Calculated properties

cubic yttrium copper oxide (YCu3O4) (#223), F_O center, 1 in 16 by r2SCAN → lattice constant a 5.613 Å, mean distance from the doped site to its 3 nearest neighbours 2.125 Å, change in volume per atom 1.180 %
Sr2HfPbO6 (P21/c), F substituting for O (site 2 of 3), 1 in 24 by r2SCAN → lattice constant a 5.838 Å, lattice constant b 5.941 Å, lattice constant c 10.13 Å, mean distance from the doped site to its 2 nearest neighbours 2.297 Å, change in volume per atom 1.725 %
B1 hafnium(IV) carbide, Sb_Hf center, 1 in 16 by r2SCAN → lattice constant a 4.639 Å, mean distance from the doped site to its 6 nearest neighbours 2.325 Å, change in volume per atom 0.315 %
Mo5B2P (Fmmm) by r2SCAN → lattice constant a 8.437 Å, lattice constant b 8.444 Å, lattice constant c 11.10 Å
monoclinic CsNaGeF6 (#5) by r2SCAN → lattice constant a 5.610 Å, lattice constant b 9.710 Å, lattice constant c 6.211 Å, density 3.362 g/cm³, mean distance to the nearest neighbour 1.995 Å, mean distance from Na to its 6 nearest neighbours 2.285 Å
tetragonal K2HF (#123), Cs_K center (next to 4 F and 2 H), 1 in 16 by r2SCAN → lattice constant a 3.891 Å, lattice constant c 5.495 Å, mean distance from the doped site to its 6 nearest neighbours 2.899 Å, change in volume per atom 3.139 %
monoclinic intermetallic Ta3W2Mo (#6) by r2SCAN → lattice constant a 2.832 Å, lattice constant b 4.535 Å, lattice constant c 7.831 Å
tetragonal strontium titanium trioxide, Bi_Sr center, 12.5% Bi by r2SCAN → lattice constant a 5.526 Å, lattice constant c 7.862 Å, change in volume per atom 0.722 %
tetragonal cesium thallium chloride (Cs2TlCl5) (#107) by r2SCAN → lattice constant a 7.781 Å, lattice constant c 9.827 Å
monoclinic indium digermanate by PBEsol → lattice constant a 6.654 Å, lattice constant b 8.868 Å, lattice constant c 4.960 Å; vs experiment: a = 6.647, b = 8.773, c = 4.918 Å (300 K, X-ray diffraction, on the paper's own axes)
triclinic Mg2Al4Ti2SO11 (#1), middle pair by HSE06 → lattice constant a 7.508 Å, lattice constant b 7.650 Å, lattice constant c 7.458 Å, shortest distance between the two S atoms 3.710 Å
trigonal hafnium zirconium tin selenide (HfZrSn2Se8) (#164), As_Se center (site 2 of 4), 1 in 24 by r2SCAN+D3(BJ) → lattice constant a 3.784 Å, lattice constant c 24.94 Å, mean distance from the doped site to its 3 nearest neighbours 2.718 Å, change in volume per atom -0.159 %
monoclinic hafnium platinum silicide (HfPtSi) (#11) by r2SCAN → lattice constant a 6.559 Å, lattice constant b 3.915 Å, lattice constant c 11.24 Å
triclinic In3B2As4Sb (#1), Ge_As center (site 2 of 4), 1 in 16 by r2SCAN → lattice constant a 3.938 Å, lattice constant b 5.651 Å, lattice constant c 10.79 Å, mean distance from the doped site to its 4 nearest neighbours 2.537 Å, change in volume per atom -0.192 %
rhombohedral intermetallic BaZnAl2 (#166) by r2SCAN → lattice constant a 4.352 Å, lattice constant c 19.16 Å, density 4.070 g/cm³, mean distance to the nearest neighbour 2.841 Å, shortest distance between two atoms 2.610 Å
rhombohedral intermetallic MoRu10Co (#148), Ir_Co center, 1 in 4 by r2SCAN → lattice constant a 4.660 Å, lattice constant c 25.90 Å, mean distance from the doped site to its 12 nearest neighbours 2.691 Å, change in volume per atom 0.583 %
tetragonal Sc2SbTe (#123), Se_Te center, 1 in 8 by r2SCAN → lattice constant a 4.142 Å, lattice constant c 5.857 Å, mean distance from the doped site to its 6 nearest neighbours 2.760 Å, change in volume per atom -1.140 %
hafnium silicide (Hf3Si), (111) thin film, about 7 Å thick by PBEsol → lattice constant a 5.968 Å, mean distance to the nearest neighbour 2.924 Å, height between the outermost atoms 4.841 Å
scandium titanium germanide (ScTiGe4), (010) thin film, about 9 Å thick (on the ordered crystal's own axes) by PBEsol → lattice constant a 3.719 Å, lattice constant b 14.43 Å, mean distance to the nearest neighbour 2.615 Å, height between the outermost atoms 7.751 Å
stannite Cu2HgSnSe4 (#121), Hf_Cu center, 1 in 8 by r2SCAN → lattice constant a 5.907 Å, lattice constant c 11.85 Å, mean distance from the doped site to its 4 nearest neighbours 2.533 Å, change in volume per atom 4.616 %
Y4Al4O11 (Pm), Zr substituting for Y (site 1 of 4), 1 in 8 by r2SCAN → lattice constant a 5.160 Å, lattice constant b 7.318 Å, lattice constant c 5.344 Å, mean distance from the doped site to its 8 nearest neighbours 2.343 Å, change in volume per atom -0.294 %
rhombohedral Y5CN4 (#166) by r2SCAN → lattice constant a 3.470 Å, lattice constant c 43.25 Å
orthorhombic CaHfO3 (Pnma), S substituting for O (next to 2 Ca and 2 Hf), 1 in 24 by r2SCAN → lattice constant a 5.710 Å, lattice constant b 8.208 Å, lattice constant c 5.590 Å, mean distance from the doped site to its 4 nearest neighbours 2.544 Å, change in volume per atom 3.191 %
hexagonal Li2Ba2SbBi (#187) by HSE06 → lattice constant a 4.950 Å, lattice constant c 9.203 Å, density 5.265 g/cm³, mean distance to the nearest neighbour 3.123 Å, shortest distance between two atoms 2.858 Å
monoclinic Pb8Se3Te5 (#10) by r2SCAN → lattice constant a 9.042 Å, lattice constant b 6.436 Å, lattice constant c 10.10 Å, density 8.001 g/cm³, mean distance to the nearest neighbour 3.143 Å, β of the conventional cell 116.6 °
monoclinic lithium manganese oxide (Li7Mn5O12) (#10), Cr_Mn center (site 1 of 3), 1 in 10 by PBEsol → lattice constant a 4.882 Å, lattice constant b 8.455 Å, lattice constant c 5.008 Å, mean distance from the doped site to its 6 nearest neighbours 1.970 Å, change in volume per atom 0.687 %
orthorhombic barium indium gallium oxide (Ba2InGaO5) (#46), Al_Ga center, 1 in 4 by PBEsol → lattice constant a 15.38 Å, lattice constant b 6.112 Å, lattice constant c 5.897 Å, mean distance from the doped site to its 4 nearest neighbours 1.773 Å, change in volume per atom -0.783 %
monoclinic sodium vanadium fluoride (NaVF4) (#14) by r2SCAN → lattice constant a 7.825 Å, lattice constant b 5.280 Å, lattice constant c 7.537 Å
trigonal intermetallic Au5Cu3Sn8 (#156), Al_Sn center (site 6 of 8), 1 in 24 by r2SCAN → lattice constant a 4.264 Å, lattice constant c 21.43 Å, mean distance from the doped site to its 6 nearest neighbours 2.687 Å, change in volume per atom -0.861 %
tetragonal intermetallic Rh3NiZn4 (#123), Ga_Zn center (14-fold site), 25% Ga by r2SCAN → lattice constant a 2.976 Å, lattice constant c 11.69 Å, mean distance from the doped site to its 14 nearest neighbours 2.703 Å, change in volume per atom 0.546 %
Y4As3Sb (Cmmm) by r2SCAN → lattice constant a 8.391 Å, lattice constant b 11.85 Å, lattice constant c 4.181 Å, density 5.609 g/cm³, mean distance to the nearest neighbour 2.931 Å, mean distance from As to its 6 nearest neighbours 2.941 Å
orthorhombic intermetallic Ta3Mo (#71) by r2SCAN → lattice constant a 3.241 Å, lattice constant b 4.635 Å, lattice constant c 9.246 Å, density 15.27 g/cm³, mean distance to the nearest neighbour 2.760 Å, shortest distance between two atoms 2.738 Å